formula & space group & system & functional & volume [Å³ per atom] & lab value \\
\hline
Zn$_4$ZrP$_2$As$_2$ & P4/mmm & - & r2SCAN+SOC & 19.7 & - \\
wurtzite CdSe & - & under uniaxial strain of +1.5% in the [0001] direction & DFT (PBEsol) & 28.2 & unstrained CdSe (P63mc): volume = 28.05 Å³/atom (diffraction) \\
NaLi$_2$F$_3$ & Immm & at p = 3 GPa & SevenNet-l3i5 (machine-learned potential) & 9.6 & - \\
ordered Ba$_{0.5}$Sr$_{0.5}$TiO$_3$ & I4mm & under uniaxial strain of +1% in the [100] direction & PET-OMAD-S+D3(BJ) (machine-learned potential) & 12.0 & - \\
TiHfCN & P4/mmm & +1.5% biaxial strain in the (001) plane & DFT (LDA) & 10.8 & - \\
ScInGa$_2$O$_6$ & P3m1 & (0001)-plane biaxial strain: -0.5% & PET-OMat-S+D3(BJ) (machine-learned potential) & 11.7 & - \\
pyrochlore Cd$_2$Os$_2$O$_7$ & - & under uniaxial strain of -3% in the [111] direction & PET-OMAD-S (machine-learned potential) & 11.7 & - \\
Ti$_2$CN & Pmm2 & under uniaxial strain of +0.8% in the [010] direction & DFT (PBE) & 10.4 & - \\
AlB$_2$N$_3$ & Cmc2$_1$ & (010)-plane biaxial strain: +0.8% & DFT (r2SCAN) & 7.3 & - \\
ordered CuS$_{0.5}$Te$_{0.5}$ & P3m1 & - & DFT (PBEsol) & 20.1 & - \\
ordered BaTi$_{0.5}$Zr$_{0.5}$O$_3$ & P4/mmm & at p = 6 GPa & PET-OMAD-S (machine-learned potential) & 13.2 & - \\
Bi2FeScO6 & R3 & - & MACE-MPA-0 (machine-learned potential) & 13.7 & - \\
rutile (TiO$_2$) & - & (001)-plane biaxial strain: +0.75% & DFT (PBEsol) & 10.5 & unstrained TiO2 (P42/mnm): volume = 10.38 Å³/atom (diffraction) \\
CuBiOTe & P4/nmm & (100)-plane biaxial strain: +2% & DFT (r2SCAN) & 20.1 & - \\
PbZnSnSe$_4$ & I$\bar{4}$ & under uniaxial strain of +2% in the [001] direction & DFT (PBEsol) & 30.7 & - \\
diamond (C) & - & - & SCC-DFTB (tight binding) & 5.6 & volume = 5.67 Å³/atom (323 K, diffraction) \\